Calculated properties

PET-MAD-S 1.6 (machine-learned potential) gives rhombohedral CsIrS2 (R-3m) an elastic constant C44 of 31.15 GPa, a Poisson's ratio (Hill average) of 0.271, a longitudinal speed of sound in a polycrystal of 4.126 km/s, a transverse speed of sound in a polycrystal of 2.314 km/s and an elastic Debye temperature of 271.7 K.
DD-RSH-CAM predicts that trigonal In2Al2PAs3 (P3m1) ((10-10) biaxial strain, ε = +1.2%) has a computed smallest direct gap of 1.390 eV.
r2SCAN+rVV10 predicts that rhombohedral MgVI4 (R-3m) (+2.4% axial strain in the [11-20] direction) has a largest spin moment on one atom of 2.822 μB.
r²SCAN gives tetragonal W2Ti2Ge3Si5 (P4mm) a density of states within about 0.4 eV of the Fermi level of 0.322 states/eV per atom.
CAM-B3LYP gives monoclinic Cd5ZnS4Te2 (Cm) a computed band gap of 3.77 eV.
HSE gives cubic Ba3PtN (Pm-3m) a computed band gap of 0.00 eV.
PET-MAD-S 1.6 (machine-learned potential) gives tetragonal SrAlPt2Sn (I-4m2) a lowest optical phonon at the zone centre (negative if imaginary) of 84.91 cm⁻¹.
PET-OMAD-S (machine-learned potential) gives trigonal Ni2Ga2Al (P-3m1) ((0001) biaxial strain, ε = -1%) (remark: without LO-TO splitting) a highest zone-center phonon of 373 cm⁻¹.
HSE gives cubic MgY3O (Pm-3m) a volume of 22.5 Å³ per atom.
PET-OMAD-S (machine-learned potential) predicts that cubic MnNb (Pm-3m) has a shear modulus (Hill average) of 73.06 GPa, a Young's modulus (Hill average) of 197.0 GPa, an elastic constant C11 of 378.1 GPa, an elastic constant C12 of 135.4 GPa, an elastic constant C44 of 51.35 GPa and a Poisson's ratio (Hill average) of 0.348.
r²SCAN gives ZrGe2O6 (P-31m) a bulk modulus of 235 GPa.
GGA-PBEsol gives cubic InZnF3 (Pm-3m) an electron effective mass of 0.47 electron masses.
WC predicts that CaAgZnSi2 (I-4m2) (+3% biaxial strain in the (001) plane, other dimensions held) has a density of states within about 0.2 eV of the Fermi level of 0.227 states/eV per atom.
r2SCAN+D3(BJ)-ATM gives trigonal CdIr2Sn2 (P-3m1) a density of states within about 0.2 eV of the Fermi level of 0.359 states/eV per atom.
r²SCAN predicts that VPdSb (F-43m) (at 2.5 GPa) has a lattice constant a of 6.141 Å, a density of 8.005 g/cm³, a mean distance to the nearest neighbour of 2.659 Å and a mean distance from the Pd site to its 8 nearest neighbours of 2.659 Å.
r²SCAN gives tetragonal SrRuFeB2 (I-4m2) (remark: without LO-TO splitting) a highest zone-center phonon of 605 cm⁻¹.
GGA-PBEsol gives orthorhombic NbVAl (Imma) a volume of 15.2 Å³ per atom.
MACE-MPA-0 (machine-learned potential) predicts that PdNi2AgSn2 (Cmmm) has a shear modulus (Hill average) of 37.91 GPa, a Young's modulus (Hill average) of 100.2 GPa, a Poisson's ratio (Hill average) of 0.322, a longitudinal speed of sound in a polycrystal of 4.106 km/s, a transverse speed of sound in a polycrystal of 2.103 km/s and an elastic Debye temperature of 265.8 K.
GGA-PBEsol gives tetragonal Zn2SnSiAs4 (I-42m) (under an applied pressure of 0.5 GPa) a volume of 22.8 Å³ per atom.
r2SCAN+SOC predicts that triclinic W2NbMo (P-1) has a volume of 16.3 Å³ per atom.
RPA@r2SCAN gives Mg2AsSbO6 (R-3) a formation energy of -1.92 eV per atom.
HSE predicts that triclinic Cu2Al2S2TeSe (P1) has a computed band gap of 2.32 eV.
PET-OMat-S (machine-learned potential) predicts that tetragonal MgGa2Te4 (P-42m) has a volume of 33.3 Å³ per atom.
r2SCAN+rVV10 gives triclinic Mo3Se3S2Te (P1) a lowest optical phonon at the zone centre (negative if imaginary) of 55.17 cm⁻¹.
HSE predicts that orthorhombic Al2In2N2PAs (Pmm2) ((100) biaxial strain, ε = +2%) has a density of states within about 0.2 eV of the Fermi level of 0.064 states/eV per atom, an energy relative to the unstrained cell of 8.422 meV/atom and a mean in-plane stress, positive in tension of 3.760 GPa.
r²SCAN gives tetragonal Cs4Na4PoTe3 (I4mm) (remark: without LO-TO splitting) a highest zone-center phonon of 177 cm⁻¹.
DD-r2SCANH gives monoclinic MgZnCd2Te4 (Cm) ((010) biaxial strain, ε = +1.5%) a computed band gap of 2.15 eV.
DD-RSH-CAM gives trigonal AgAlS2 (P3m1) a computed smallest direct gap of 3.048 eV. Measurements on AgAlS2 (I-42d) find a band gap of 3.13 eV (single crystal, room-temperature gap).
r²SCAN gives tetragonal Ca6MgCd3In2 (I4mm) a density of 4.048 g/cm³, a mean distance to the nearest neighbour of 3.308 Å, a lattice constant a of 5.445 Å, a lattice constant c of 23.01 Å and a mean distance from In to its 8 nearest neighbours of 3.328 Å.
GGA-PBEsol predicts that KYRuH6 (F-43m) has a volume of 10.5 Å³ per atom.
r2SCAN+D3(BJ) predicts that monoclinic SrOBr (C2/m) (using the CaOBr cell parameters) (remark: without LO-TO splitting) has a highest zone-center phonon of 905 cm⁻¹.
r²SCAN gives trigonal In3Al3NP5 (P3m1) (+1.5% uniaxial deformation along [1-100], cell otherwise fixed) a lowest optical phonon at the zone centre (negative if imaginary) of 40.03 cm⁻¹.